Simulation summary

Ga2AlNP2 (#44) by PW91 (remark: doubtful: it includes the strain energy of another functional's geometry) => formation enthalpy -0.47 eV atom⁻¹
IrPtGeSi (#31) by MACE-MPA-0 (machine-learned potential) => bulk modulus B 192 GPa
In2Al3As4Sb (R3m), (11-20) surface, 4.2 Å film by PET-MAD-S 1.6 (machine-learned potential) => surface energy σ 0.53 J/m2
MgCdZn2O4 (#156), neutral oxygen monovacancy (next to 3 Mg and 1 Zn), periodic cell with 32 atoms by PBEsol => mean radial shift ⟨Δr⟩ of the defect's first neighbours (negative if inward) -0.047 Å, maximum host-atom displacement 0.295 Å
Föppl-structure LiO, (11-20) facet, film thickness 4.7 Å by PBE => valence band maximum below the vacuum level 4.42 eV
BaCdSbF (P4/nmm), (100) surface, 4.6 Å film by rev-vdW-DF2 => valence band maximum below the vacuum level 3.87 eV
GaAlPSb (#160), neutral gallium antisite on the aluminum site, 28 atoms per supercell, pure elements as reference by r2SCAN (remark: doubtful: it includes the strain energy of another functional's geometry) => E_f 0.39 eV
delafossite AgInO2 by PBE+D3 => cell volume per atom 15.4 A^3/atom; vs expt.: volume = 14.63 Å³/atom (diffraction)
LuLaTe6 (#38), two-dimensional structure, 2 ML by optB88-vdW => mean density of states in a window of roughly ±0.2 eV centred on EF 0.235 states/eV per atom
Co3NiSi8 (#47) by RPBE => mean density of states in a window of roughly ±0.4 eV centred on EF 0.261 states/eV per atom
ordered Ga2Se1.5S1.5 (#1) by PBE => electron effective mass m* 0.18 mₑ
Pd (Fm-3m), (111) surface, 4.5 Å film by PBE => E_vac − EF 5.24 eV; vs expt.: work function = 5.67 eV ((111) face, from a review of measurements)
ordered PtSn0.5Si0.5 (#31), (100) facet, film thickness 5.4 Å by PBEsol => E_vac − EF 4.62 eV
PbSiGe2 (#115) by PBE => mean density of states in a window of roughly ±0.4 eV centred on EF 0.144 states/eV per atom
ScNbSi2 (#31), (010) facet, film thickness 6.9 Å by PBE => surface energy σ 1.80 J/m2
alpha-Al by EAM (force field) => bulk modulus B 75 GPa; vs expt.: bulk modulus = 70 GPa (typical value)
Ca2Pb3Sn2Sb (#115) by PET-OMat-S (machine-learned potential) => bulk modulus B 38 GPa
Ni2ZnGa (#123), (110) facet, film thickness 4.0 Å by PBE => E_vac − EF 4.68 eV
CdSnSeTe (#160), neutral tin antisite on the tellurium site, 28 atoms per supercell, pure elements as reference by MACE-MPA-0 (machine-learned potential) => E_f 1.14 eV
MnFeP2S6 (#5) by HSEsol => largest single-site spin moment (m_max) 4.408 Bohr magnetons
Ca4ZnO5 (#87) by PBE => length of lattice vector a 7.462 Å, c-axis lattice parameter 4.777 Å, crystal density 3.817 g cm⁻³, mean nearest-neighbor separation 2.306 Å, separation of the closest pair of atoms 2.279 Å
Al2TaNbN4O2 (P1), C substituting for N (site 3 of 4), 1 in 12 by PBE (remark: doubtful: it includes the strain energy of another functional's geometry) => substitution energy E_sub 3.77 eV
Ga2SeS (P3m1), Br substituting for Se (site 2 of 2), 1 in 8 by PBE+D3(BJ) => substitution energy E_sub 0.81 eV
HfTi3N4 (Pm-3m) by r2SCAN => length of lattice vector a 4.326 Å
α-Sn, (110) facet, hydrogen-terminated film, 9.2 Å thick by LDA => calculated direct band gap 1.002 eV; vs expt.: bulk Sn (α, Fd-3m): band gap = 0.0 eV (300 K)
TiMoS2Se2 (P-6m2), neutral S-on-Se antisite, 24-atom cell, from the pure elements by MACE-MPA-0 (machine-learned potential) (remark: doubtful: it includes the strain energy of another functional's geometry) => E_f -0.25 eV
ordered HfS0.5Se1.5 (#156), neutral hafnium self-interstitial, 24 atoms per supercell, pure elements as reference by LDA (remark: doubtful: it includes the strain energy of another functional's geometry) => E_f -1.75 eV
Mg3ZnO4 (R-3m), (11-20) surface, 7.5 Å film by vdW-DF-C09 => conduction band minimum below the vacuum level 3.00 eV
CrB (#63), (001) facet, film thickness 5.8 Å by PBE (remark: doubtful) => mean nearest-neighbor separation 1.932 Å, film thickness measured between the outermost atomic centers 4.366 Å, separation of the closest pair of atoms 1.754 Å
Zr2CN (#123), substitutional sulfur on the nitrogen site, site fraction 1/8 by PBE => substitution energy E_sub 1.66 eV
InGa4As4Sb (#160), (11-20) facet, film thickness 6.2 Å by HSEsol => calculated direct band gap 0.928 eV
purple plague (Al2Au) (Fm-3m), (111) surface, 17.3 Å film by PBEsol => mean nearest-neighbor separation 2.585 Å, film thickness measured between the outermost atomic centers 15.37 Å, separation of the closest pair of atoms 2.556 Å